{"compound": "InGaSeTe", "space_group": "R3m", "method": "PBE+D3(BJ)", "lattice constant a [Å]": 4.043, "lattice constant c [Å]": 24.77, "density [g/cm³]": 5.557, "mean distance to the nearest neighbour [Å]": 2.635, "mean spacing of the layers [Å]": 8.255}
{"compound": "fluorite-type NiSi2", "method": "DFT-PBEsol", "lattice constant a [Å]": 5.387, "measured": "a = 5.395 Å (fluorite)"}
{"compound": "orthorhombic CoNiSi2", "space_group": "Pmc21", "system": "substitutional Ga on the Si site (next to 4 Co, 2 Ni and 2 Si), 1 out of 16", "method": "DFT (r2SCAN)", "lattice constant a [Å]": 3.125, "lattice constant b [Å]": 5.794, "lattice constant c [Å]": 5.191, "mean distance from the doped site to its 8 nearest neighbours [Å]": 2.471, "change in volume per atom [%]": 0.559}
{"compound": "rhombohedral PdAuAl4", "space_group": "R-3m", "method": "DFT-PBE", "lattice constant a [Å]": 4.237, "lattice constant c [Å]": 20.89, "density [g/cm³]": 6.308, "mean distance to the nearest neighbour [Å]": 2.566, "shortest distance between two atoms [Å]": 2.539}
{"compound": "cubic Hf3InN4", "space_group": "Pm-3m", "method": "DFT-PBE", "lattice constant a [Å]": 4.607}
{"compound": "tetragonal BAlP2", "space_group": "P-4m2", "system": "substitutional Hg on the Al site, 1 out of 8", "method": "DFT-PBEsol", "lattice constant a [Å]": 3.446, "lattice constant c [Å]": 5.308, "mean distance from the doped site to its 4 nearest neighbours [Å]": 2.444, "change in volume per atom [%]": 0.468}
{"compound": "orthorhombic W4GeSi7", "space_group": "Amm2", "system": "substitutional As on the Si site (site 3 of 5), 1 out of 14", "method": "DFT-PBE", "lattice constant a [Å]": 3.256, "lattice constant b [Å]": 6.515, "lattice constant c [Å]": 15.91, "mean distance from the doped site to its 10 nearest neighbours [Å]": 2.693, "change in volume per atom [%]": 1.041}
{"compound": "rhombohedral BiScSTe2", "space_group": "R3m", "method": "PBE+D3(BJ)", "lattice constant a [Å]": 4.044, "lattice constant c [Å]": 29.08, "density [g/cm³]": 6.545, "mean distance to the nearest neighbour [Å]": 2.845, "mean spacing of the layers [Å]": 9.695}
{"compound": "monoclinic Nb3W3C5", "space_group": "Cm", "method": "DFT-PBEsol", "lattice constant a [Å]": 5.376, "lattice constant b [Å]": 9.330, "lattice constant c [Å]": 5.334, "β of the conventional cell [°]": 109.9}
{"compound": "Cu4OSe", "space_group": "P-43m", "method": "DFT-PBEsol", "lattice constant a [Å]": 4.674, "density [g/cm³]": 5.678, "mean distance to the nearest neighbour [Å]": 1.896, "mean distance from Se to its 4 nearest neighbours [Å]": 2.216}
{"compound": "rutile ZnF2", "space_group": "P42/mnm", "system": "substitutional Al on the Zn site, 1 out of 8", "method": "DFT (r2SCAN)", "lattice constant a [Å]": 4.719, "lattice constant c [Å]": 3.136, "mean distance from the doped site to its 6 nearest neighbours [Å]": 1.834, "change in volume per atom [%]": 0.489}
{"compound": "SrCu2Sb2", "space_group": "Cmme", "method": "DFT (r2SCAN)", "lattice constant a [Å]": 6.451, "lattice constant b [Å]": 6.471, "lattice constant c [Å]": 10.75}
{"compound": "trigonal HfZrS2Se2", "space_group": "P3m1", "system": "substitutional Cl on the S site (next to 3 Zr), 1 out of 8", "method": "PBE+D3(BJ)", "lattice constant a [Å]": 3.660, "lattice constant c [Å]": 11.90, "mean distance from the doped site to its 3 nearest neighbours [Å]": 2.669, "change in volume per atom [%]": -0.062}
{"compound": "monoclinic W2Mo2SeTe7", "space_group": "Pm", "method": "r2SCAN+D3(BJ)", "lattice constant a [Å]": 6.218, "lattice constant b [Å]": 3.465, "lattice constant c [Å]": 14.11}
{"compound": "orthorhombic YF3", "space_group": "Pnma", "method": "DFT-PBE", "lattice constant a [Å]": 6.193, "lattice constant b [Å]": 6.921, "lattice constant c [Å]": 4.821, "measured": "a = 6.367, b = 6.858, c = 4.393 Å (orthorhombic beta-YF3 type, 293 K, Pnma setting, X-ray diffraction, on the paper's own axes)"}
{"compound": "monoclinic W4SeTe7", "space_group": "Pm", "method": "rev-vdW-DF2", "lattice constant a [Å]": 6.070, "lattice constant b [Å]": 3.506, "lattice constant c [Å]": 14.04}